Mn2As (P4/nmm); r²SCAN+rVV10 (remark: the magnetic order is undecided); largest atomic moment: 3.94 μB; magnetisation: 0.25 T; size of the spin polarisation at Fermi level: 69 %; lead of parallel spins over the best other order: -120 meV per magnetic atom; vs experiment: ordered moment 3.7 μB (tetragonal, powder, for Mn, Mn(I) site, neutron diffraction)
TiTe (P6_3/mmc); r²SCAN; largest atomic moment: 1.33 μB; magnetisation: 0.00 T; size of the spin polarisation at Fermi level: 0.0 %
LiY2Zn2 (P4/mbm); r²SCAN; largest atomic moment: 0.04 μB; magnetisation: 0.03 T; size of the spin polarisation at Fermi level: 19 %; lead of parallel spins over the best other order: 7 meV per magnetic atom
ZrCoP2 (P4/nmm); r²SCAN (remark: the magnetic order is undecided); largest atomic moment: 0.82 μB; magnetisation: 0.18 T; size of the spin polarisation at Fermi level: 29 %; lead of parallel spins over the best other order: 2 meV per magnetic atom
NpIr2Si2 (P4/nmm); r²SCAN; largest atomic moment: 3.58 μB; magnetisation: 0.00 T; size of the spin polarisation at Fermi level: 0.0 %; lead of parallel spins over the best other order: -19 meV per magnetic atom
URu3B (Pm-3m); r²SCAN; largest atomic moment: 1.51 μB; magnetisation: 0.15 T; size of the spin polarisation at Fermi level: 59 %; lead of parallel spins over the best other order: 62 meV per magnetic atom
La4Ge4Br (I-4m2); r²SCAN+rVV10 (remark: the magnetic order is undecided); largest atomic moment: 0.20 μB; magnetisation: 0.06 T; size of the spin polarisation at Fermi level: 13 %; lead of parallel spins over the best other order: 0.0 meV per magnetic atom
Fe2Ga2S5 (P-3m1); r²SCAN+rVV10; largest atomic moment: 3.35 μB; magnetisation: 0.00 T
LaAcRu4 (F-43m); r²SCAN; largest atomic moment: 0.93 μB; magnetisation: 0.33 T; size of the spin polarisation at Fermi level: 64 %; lead of parallel spins over the best other order: 8 meV per magnetic atom
BaMn2P2 (I4/mmm); r²SCAN; largest atomic moment: 3.70 μB; magnetisation: 0.00 T; vs experiment: ordered moment 4.2 μB (ThCr2Si2-type tetragonal, powder, for Mn, neutron diffraction)
RaAc3 (Pm-3m); r²SCAN (remark: the magnetic order is undecided); largest atomic moment: 0.10 μB; magnetisation: 0.04 T; size of the spin polarisation at Fermi level: 11 %; lead of parallel spins over the best other order: 1 meV per magnetic atom
TiIrSn (F-43m); r²SCAN; largest atomic moment: 0.60 μB; magnetisation: 0.19 T; size of the spin polarisation at Fermi level: 71 %; lead of parallel spins over the best other order: 30 meV per magnetic atom